compound, space group, system, method, result, measured
wurtz-stannite Cu₂HgS₄Si, -, "Sb incorporated on the S sublattice (site 3 of 3), 1/16 substitution", MACE-MPA-0 (machine-learned potential), substitution energy E_sub 1.52 eV, -
ClCuH₃O₃Zn, P2₁/m, -, r²SCAN, lattice constant a 5.497 Å; unit cell dimension b 6.363 Å; c-axis length 5.742 Å, "a = 5.688, b = 6.391, c = 5.525 Å (single crystal, single-crystal X-ray diffraction, on the paper's own axes)"